crystal & space group & case & method & remark & result & lab value \\
\hline
K2W4O13 & P6 & - & DFT (LDA) & - & optical dielectric constant 5.15; lowest optical phonon frequency at Γ 36 cm-1; highest Γ-point phonon frequency including LO–TO splitting 993 cm-1; mean infrared-active phonon frequency 98 cm-1 & - \\
CsRbSeO3 & P-3m1 & - & DFT-r2SCAN & - & E$_{form}$ -1.60 eV atom⁻¹ & - \\
CsGaOBr$_{2}$ & P$\bar{4}$ & - & DFT-HSE06 & - & calculated minimum direct band gap 4.93 eV & - \\
Sr$_{2}$HgWO$_{6}$ & Fm$\bar{3}$m & - & DFT-r2SCAN & - & effective mass of electrons 2.93 m₀ & - \\
AlSi$_{2}$O$_{5}$(OH) & P$\bar{1}$ & - & r²SCAN+rVV10 & - & density 2.88 g/cm³; decomposition energy ΔE$_{d}$ (compound minus competing phases) 4 meV/atom; crystal binding energy relative to isolated atoms 6.13 eV atom⁻¹ & density = 2.863 g/cm³ (pyrophyllite, X-ray density) \\
Zr(CN$_{2}$)$_{2}$ & Pbcn & - & r²SCAN+D4 & - & E$_{form}$ -0.61 eV atom⁻¹ & - \\
NaAgTe & Pnma & temperature: 600 & PET-OMAD, anharmonic (SCPH), on a structure that the potential relaxed and DFT didn't & - & minimum static SCPH frequency in the supercell at 600 K with a machine-learning interatomic potential 22 cm-1; lowest cell-doubling ω$_{static}$ (SCPH, 600 K, MLIP) 22 cm-1; static SCPH frequency of the lowest zone-center optical mode at 600 K using an MLIP 32 cm-1; degree of anharmonicity σ at 600 K from SCPH with a machine-learning potential 0.53; V(600 K) from SCPH with an ML potential 25.72 Å³ per atom; vibrational free energy at 600 K from SCPH with a machine-learned potential -236.7 meV/atom & - \\
lanthanum oxide iodide (LaOI) & P4/nmm & - & DFT-r2SCAN & - & optical dielectric constant 4.43 & - \\
ScAlCO & R$\bar{3}$m & - & DFT-PBEsol & - & total (electronic + ionic) dielectric constant 23.8 & - \\
LaNi$_{2}$B$_{2}$N & I4/mmm & - & DFT-r2SCAN & - & density 7.13 g/cm³; decomposition energy ΔE$_{d}$ (compound minus competing phases) 72 meV/atom; crystal binding energy relative to isolated atoms 5.84 eV atom⁻¹; Fermi-level density of states 0.53 per eV per atom & - \\
HgIF & Pmmn & - & derived from perturbation theory for the dielectric response (r²SCAN) & - & birefringence in the layer plane 0.712 & - \\
LiAlSnS$_{4}$ & I$\bar{4}$ & - & DFT-r2SCAN & - & electron density-of-states effective mass 0.61 m₀; electron effective mass in the lightest direction 0.58 m₀; effective electron mass m$_{n}$* in the direction of largest mass 0.83 m₀; interband spacing to the next-higher band at the electron band edge 0.91 eV; hole DOS mass 7.05 m₀; smallest principal effective mass of holes 2.59 m₀ & - \\
tetragonal barium metatitanate & P4mm & - & DFT-HSE06 & - & mean atomic volume 12.9 Å³ per atom & volume = 12.81 Å³/atom (298 K, diffraction) \\
Ag$_{3}$Hg$_{2}$Ga$_{3}$Se$_{8}$ & P2 & - & r²SCAN+rVV10 & - & hole effective mass in the heaviest direction 1.66 m₀; separation ΔE between the top valence band and the next lower band at the hole band edge 0.16 eV; minimum energy separation to the next conduction band for states near the CBM 1.04 eV; minimum splitting between the top two valence bands near the VBM 0.04 eV & - \\
Sc$_{2}$MgGa$_{2}$ & P4/mbm & - & r²SCAN, for the best-conducting or the mean polarisation & above a zero of ε1 at 1.86 eV that is too damped to count & lowest plasmon excitation energy (polarization-averaged or polarized along the best-conducting direction) 13.91 eV & - \\
Mg2PdZn & Fm-3m & wavelength: 633, thickness: 10 & PBEsol, from the optical spectrum & - & Drude plasma energy ħω_p 8.07 eV & - \\
barium silicide (BaSi$_{2}$) & I4$_{1}$/amd & - & r²SCAN+rVV10 & - & calculated E$_{g}$ 0.00 eV & BaSi2 (orthorhombic BaSi2 type, Pnma): band gap = 1.3 eV (300 K, indirect) \\
BaSnBrCl$_{3}$ & P2$_{1}$/m & - & r²SCAN+rVV10 & - & mean atomic volume 28.1 Å³ per atom & - \\
BaO & P4/nmm & - & DFT-r2SCAN & - & calculated E$_{g}$ 4.12 eV & BaO (Fm-3m): band gap = 3.9 eV \\
AgGaGeSe4 & I-4 & - & r²SCAN+rVV10 & - & density 5.41 g/cm³; crystal binding energy relative to isolated atoms 3.45 eV atom⁻¹ & AgGaGeSe4 (tetragonal, I-42d): density = 5.389 g/cm³ (calculated from X-ray cell) \\
K$_{2}$ZrSnTe$_{4}$ & C2/c & - & r²SCAN+rVV10 & - & calculated minimum direct band gap 1.43 eV & - \\
CsCl-type silver monobromide & Pm$\bar{3}$m & - & DFT-r2SCAN & - & optical dielectric constant 5.83; lowest optical phonon frequency 35 cm-1; highest Γ-point phonon frequency including LO–TO splitting 109 cm-1; ν(Ag) for oscillation in unison with its own images 45 cm-1 & AgBr (Fm-3m): electronic permittivity = 4.62 (298 K) \\
trilithium hexafluoroferrate (Li$_{3}$FeF$_{6}$) & R3 & double counting: following, kelvin: 600 & PBEsol+DMFT at 600 K, paramagnetic & - & band gap of the paramagnetic state from DMFT 6.0 eV; largest persistent on-site moment along one axis in the paramagnetic DMFT solution 4.8 μ_B; maximum DMFT instantaneous local moment √⟨m_z²⟩ 4.83 μ_B & - \\
Na$_{2}$HgSnS$_{4}$ & I$\bar{4}$ & - & r²SCAN+rVV10 & - & density 3.92 g/cm³; decomposition energy ΔE$_{d}$ (compound minus competing phases) 63 meV/atom; crystal binding energy relative to isolated atoms 3.13 eV atom⁻¹ & - \\
La$_{3}$LuSe$_{6}$ & Pnnm & - & r²SCAN+rVV10 & - & density 6.55 g/cm³; decomposition energy ΔE$_{d}$ (compound minus competing phases) -8 meV/atom; crystal binding energy relative to isolated atoms 5.66 eV atom⁻¹ & - \\
BaReH9 & P63/mmc & - & r²SCAN, of the electrons alone, at long wavelengths & - & refractive index (RI) 1.888; refractive index anisotropy (Δn) 0.065 & - \\
Ni$_{3}$RhH$_{4}$ & Pm$\bar{3}$m & - & DFT-r2SCAN & - & density 8.67 g/cm³; crystal binding energy relative to isolated atoms 3.58 eV atom⁻¹; Fermi-level density of states 0.61 per eV per atom & - \\
CsCd4P3 & P4/mmm & - & DFT-r2SCAN & - & calculated E$_{g}$ 0.79 eV & - \\
NaNbSi2O7·3H2O & P1 & - & DFT-HSE06 & - & calculated E$_{g}$ 5.42 eV & - \\
NaSrMoN3 & Cc & - & at 0 K, r²SCAN & - & largest clamped electro-optic coefficient 6.38 pm/V; maximum n³r (clamped) 63.3 pm/V; maximum clamped EO figure of merit n³r/ε$_{r}$ (ε$_{r}$ in the field direction) 6.83 pm/V & - \\
BiInSe$_{3}$ & R3m & - & HSE06 with spin-orbit coupling & - & uniaxial spin fraction at the CB edge (HSE06) 50 %; HSE06 spin splitting at the conduction band minimum 81 meV; HSE06+SOC band gap 0.96 eV; HSE06 spin-splitting energy ΔE at the VBM 104 meV; Rashba parameter at the conduction band minimum (HSE06) 1.43 eV Å; overall single-axis fraction of the CBM spin texture (HSE06) 50 % & BiInSe3 (alloy, R-3m): band gap = 0.85 eV (film, optical) \\
Rh$_{2}$Be & I4/mmm & - & DFT-r2SCAN & - & E$_{form}$ -0.37 eV atom⁻¹ & - \\